Formula	Symmetry	Case	Method	Remark	Result	experiment
TiS<sub>3</sub>	Cmcm	biaxially strained by +0.75% in the (010) plane	rVV10	without LO-TO splitting	highest phonon wavenumber at q = 0 (without LO–TO splitting) 530 1/cm	unstrained TiS3 (monoclinic, P21/m): highest zone-centre phonon 556 cm⁻¹ (300 K, Raman spectroscopy)
Ta<sub>4</sub>MoPd	P4/mmm	-	EAM (force field)	-	bulk elastic modulus 195 GPa	-